crystal & space group & case & theory & remark & calculated band-gap energy [eV] & experiment \\
\hline
spinel zinc indate & #227 & - & DFT (PBE) & - & 1.16 & - \\
In$_{2}$AsSb & #31 & - & HSE06 hybrid DFT & doubtful: the step to a band edge, which was taken from another method's bands, may not hold here & 0.00 & InAs0.50Sb0.50 (alloy, zinc blende, F-43m): band gap = 0.11 eV (film, 5 K, magneto-infrared transmission) \\
Hf$_{2}$P & #189 & -3% biaxial strain in the (0001) plane & DFT (PBE) & - & 0.00 & - \\
α-NaAlO2 & R-3m & -1.2% biaxial strain in the (0001) plane & HSE06@PBE & - & 6.60 & - \\